DFT results

Ag₂CdSnSe₂S₂ (1 0 0) (No. 5) by r²SCAN => surface energy 0.24 J/m2
GdUTe₄ (No. 44) by r²SCAN => bulk modulus 47 GPa
Zn₄B₆O₁₃ (1 1 1) (No. 217) by r2SCAN+rVV10 (remark: may be polar) => surface energy 1.53 J/m2
Hg₂ZnSe₃ (No. 9) by Boltzmann equation in r2SCAN+rVV10 => mean width of the phonons, as a share of their frequency, in r2SCAN with dispersion forces at 300 K 8.4 %
AgMgInSe₃ (No. 8) by r²SCAN => bulk modulus 49 GPa
WFeB (Pnma) by r²SCAN => energy of formation -0.30 eV/atom
HfVO₄ (No. 13), temperature: 300 by Boltzmann equation in r2SCAN+U (remark: without scattering by spins) => mean lattice thermal conductivity in r2SCAN+U at 300 K 8.27 W/(m K), lattice thermal conductivity in its worst direction at 300 K by the Boltzmann equation in r2SCAN+U 6.02 W/(m K), ratio of the best direction's lattice thermal conductivity to the worst's at 300 K by the Boltzmann equation in r2SCAN+U 1.61
Li₂SrBi₂ (No. 129) by r²SCAN => shear modulus 17 GPa, Young's modulus 44 GPa
Nd2Ga7 (Fm-3m) by Meep, on r2SCAN => wire-grid extinction ratio at 365 nm 30.5 dB, wire-grid transmittance at 365 nm 72 %
Ba₅Y₈Mn₄O₂₁ (No. 87) by r2SCAN+U => net moment 0.00 μB/atom
BaW₂O₆ (No. 12) by r2SCAN with the gap of HSE06, with independent particles => film's extinction coefficient k at 365 nm 0.35, film's refractive index n at 365 nm 2.23
ilmenite-type lithium metaarsenate, temperature: 300, mass of: Li, mass: 39.1 by Boltzmann equation in r2SCAN, with Li's mass set to 39.1 => share of the lattice thermal conductivity that is tunnelling between modes at 300 K by the Boltzmann equation in r2SCAN, with one element's mass changed 3.16 %, share of the heat-carrying phonons' scattering that is by four-phonon collisions at 300 K by the Boltzmann equation in r2SCAN, with one element's mass changed 15.2 %, free path beyond which half of the heat is carried at 300 K by the Boltzmann equation in r2SCAN, with one element's mass changed 42.7 nm, lattice thermal conductivity along a at 300 K by the Boltzmann equation in r2SCAN, with one element's mass changed 14.60 W/(m K), lattice thermal conductivity along b at 300 K by the Boltzmann equation in r2SCAN, with one element's mass changed 14.60 W/(m K), lattice thermal conductivity along c at 300 K by the Boltzmann equation in r2SCAN, with one element's mass changed 3.94 W/(m K)
Y₃MoO₆ (No. 148) by r2SCAN+U (remark: without scattering by spins) => lattice thermal conductivity along a at 300 K by the Boltzmann equation in r2SCAN+U 16.37 W/(m K), lattice thermal conductivity along b at 300 K by the Boltzmann equation in r2SCAN+U 16.37 W/(m K), lattice thermal conductivity along c at 300 K by the Boltzmann equation in r2SCAN+U 13.84 W/(m K), lattice thermal conductivity in its best direction at 300 K by the Boltzmann equation in r2SCAN+U 16.37 W/(m K), mean lattice thermal conductivity with one isotope of each element at 300 K by the Boltzmann equation in r2SCAN+U 15.63 W/(m K)
Sc3Zn3N (Fd-3m) by r²SCAN => shear modulus 84 GPa, Young's modulus 202 GPa
sodium perchlorate (NaClO₄) (No. 62) by HSE06 => calculated least direct gap 7.66 eV
Ba₃Hf₂O₇ (No. 139) by B3LYP => energy of formation -3.50 eV/atom
Ce₃IrI₃ (No. 214) by r²SCAN => largest atomic moment 1.26 μB, magnetisation 0.12 T, lead of parallel spins over the best other order -16 meV per magnetic atom
Zintl phase sodium thallide (1 1 1) by r²SCAN => work function 2.50 eV
Sr₃MoN₄ (No. 15), gap: HSE06, wavelength: 193, period: 100, width: 30, height: 240 by r2SCAN with the gap of HSE06, with independent particles => film's refractive index n at 193 nm 2.25, film's extinction coefficient k at 193 nm 1.26
HgSnGeAsP (1 0 1) (No. 6) by r²SCAN => surface energy 0.39 J/m2
epsilon-cobalt (No. 213) by r²SCAN => volume 10.9 Å³/atom; vs observed: Co (Fm-3m): volume 11.13 Å³/atom (diffraction)
YScO2(O2) (Cm) by r²SCAN => lattice thermal conductivity along a at 300 K by the Boltzmann equation in r2SCAN 13.72 W/(m K), lattice thermal conductivity along b at 300 K by the Boltzmann equation in r2SCAN 12.19 W/(m K), lattice thermal conductivity along c at 300 K by the Boltzmann equation in r2SCAN 11.18 W/(m K), free path beyond which half of the heat is carried at 300 K by the Boltzmann equation in r2SCAN 35.4 nm, mean lattice thermal conductivity with one isotope of each element at 300 K by the Boltzmann equation in r2SCAN 12.35 W/(m K), share of the heat-carrying phonons' scattering that is by four-phonon collisions at 300 K by the Boltzmann equation in r2SCAN 3.5 %
CaAg₁₀Zn₂ (No. 69) by r²SCAN => net moment 0.00 μB/atom
Cu2CdGeTeS3 (Cm), temperature: 600, carriers: holes, doping: 19 by phonons at Γ and the response to a field (r2SCAN+rVV10) => static permittivity, as AMSET was given it 12.2, polar phonon's effective energy 27 meV